Simulation summary

Q: What does r2SCAN give for CaPtGeSi2 (space group I4mm)?
A: The mean density of states in a window of roughly ±0.2 eV centred on EF is 0.258 states/eV per atom.

Q: What does PET-MAD-S 1.6 (machine-learned potential) give for 6H-SiC (+0.5% biaxial strain in the (10-10) plane)?
A: The cell volume per atom is 10.4 Å3/atom.
In the lab, unstrained SiC (6-layer polytype, P63mc) shows a volume of 10.36 Å³/atom (diffraction).

Q: What does PET-OMat-S (machine-learned potential) give for AlGa₂PSb₂ (space group Cm)?
A: The cell volume per atom is 27.0 Å3/atom.

Q: What does PBEsol give for hexagonal delafossite YCuO₂ (-1.6% uniaxial strain along [0001])?
A: The min. optical phonon freq. at Γ (imag. as negative) is 30.81 cm-1, the ε∞ (isotropic average) is 5.089, the zero-frequency electronic refractive index (directional average) is 2.256 and the double refraction (ne − no) is -0.146.

Task: estimate the CHGNet 0.3.0 (machine-learned potential) result for Mg₂ScSn (space group P4/mmm) (-1.2% biaxial strain in the (001) plane) (remark: without LO-TO splitting).
Answer: top zone-centre optical mode 142 cm-1

Q: What does SevenNet-l3i5 (machine-learned potential) give for ZnAlAsO (space group Pca21)?
A: The cell volume per atom is 17.1 Å3/atom.

Q: What does OFR2 give for chalcopyrite MgGeAs₂?
A: The cell volume per atom is 24.3 Å3/atom.

Task: estimate the SevenNet-0+D3(BJ) (machine-learned potential) result for Cs2Cd2SSe2 (space group C2/m) (-1% biaxial strain in the (100) plane) (remark: without LO-TO splitting).
Answer: top zone-centre optical mode 288 cm-1

Task: estimate the PBEsol result for HfPd₂ (space group P6/mmm) (remark: without LO-TO splitting).
Answer: top zone-centre optical mode 222 cm-1

Task: estimate the PBEsol+SOC result for Hf₆Ga₂C (space group P4/mmm).
Answer: mean density of states in a window of roughly ±0.2 eV centred on EF 0.781 states/eV per atom

Task: estimate the HSE06 result for ordered LiIn₀.₅Al₀.₅Se₀.₅S₁.₅ (space group P1) (-0.8% biaxial strain in the (001) plane).
Answer: cell volume per atom 21.9 Å3/atom

Q: What does PET-OMat-S (machine-learned potential) give for Nb₃W₂Mo (space group P2/m) (+2.25% uniaxial strain along [001], other dimensions held)?
A: The min. optical phonon freq. at Γ (imag. as negative) is 98.58 cm-1.

Q: What does r2SCAN give for Hf3NbN3 (space group R3m) (remark: without LO-TO splitting)?
A: The top zone-centre optical mode is 569 cm-1.

Task: estimate the LDA result for InGa₆P₇ (space group Imm2) (+2.4% biaxial strain in the (001) plane, other dimensions held).
Answer: calculated direct band gap 0.928 eV

Task: estimate the vdW-DF2 result for Al5P2As3 (space group I-4m2).
Answer: cell volume per atom 23.5 Å3/atom

Task: estimate the r2SCAN result for ZrSc3Au4 (space group I4mm).
Answer: mean density of states in a window of roughly ±0.4 eV centred on EF 0.944 states/eV per atom and maximum zone-centre phonon frequency ω_max of the modelled cell 220.8 cm-1

Task: estimate the r2SCAN result for ordered SrS₀.₅Se₀.₅ (space group R3̄m) (remark: without LO-TO splitting).
Answer: top zone-centre optical mode 212 cm-1

Task: estimate the LDA result for ordered Sn₀.₇₅Ge₀.₂₅Te (space group Pm3̄m).
Answer: cell volume per atom 29.1 Å3/atom

Q: What does PBEsol give for Sc₄HfNbCo₆ (space group I4/mmm)?
A: The mean density of states in a window of roughly ±0.4 eV centred on EF is 0.752 states/eV per atom, the DOS spin polarization near EF is 11.62 % and the maximum spin magnetic moment on a single atom is 0.599 Bohr magnetons.

Task: estimate the HSE06 result for Sc₆WO₁₂ (space group R3̄) (+1.8% shear strain between [1-100] and [0001]).
Answer: mean nearest-neighbor separation 1.989 Å, shortest bond length from O to its first coordination sphere 1.906 Å and d_max from O to its first coordination shell 2.218 Å

Q: What does rSCAN give for Zn2Si (space group P-3m1)?
A: The cell volume per atom is 14.4 Å3/atom.

Q: What does PBEsol give for LaNi2Ga (space group R-3m)?
A: The θD^el is 272.2 K.

Task: estimate the MACE-MPA-0 (machine-learned potential) result for Sr₂ThCu₂S₅ (space group C2/m).
Answer: min. optical phonon freq. at Γ (imag. as negative) 57.02 cm-1

Task: estimate the PBEsol result for CaO₂ (space group Immm).
Answer: min. optical phonon freq. at Γ (imag. as negative) 222.7 cm-1, κl,avg (300 K) 10.86 W m⁻¹ K⁻¹ and isotropic average of the lattice thermal conductivity tensor at 300 K in the absence of isotopic disorder 10.95 W m⁻¹ K⁻¹

Q: What does PBEsol give for SrPd₂Sn₂ (space group I4/mmm)?
A: The formation enthalpy is -0.71 eV per atom.

Q: What does HSE06 give for NaYO2 (space group P63/mmc) (+1% uniaxial strain along [11-20])?
A: The calculated Eg is 5.44 eV.

Q: What does PBEsol give for YCu₂Al (space group R3̄m)?
A: The cell volume per atom is 16.9 Å3/atom.

Q: What does HSE06 give for Zr₃C₂P (space group P6₃/mmc) (remark: without LO-TO splitting)?
A: The top zone-centre optical mode is 606 cm-1.

Task: estimate the LDA result for ordered Mg₀.₆Zn₀.₄S (space group I4̄m2).
Answer: calculated Eg 2.52 eV

Task: estimate the r2SCAN result for MoAlGe (space group P3212) (on the lattice of MoSiGe).
Answer: mean density of states in a window of roughly ±0.2 eV centred on EF 0.555 states/eV per atom

Task: estimate the optB88-vdW result for Al₆P₂AsSb₃ (space group P3m1) (+1.5% biaxial strain in the (11-20) plane).
Answer: calculated Eg 0.18 eV

Q: What does r2SCAN give for Zr₂WGe₂Si₄ (space group C222)?
A: The cell volume per atom is 15.9 Å3/atom.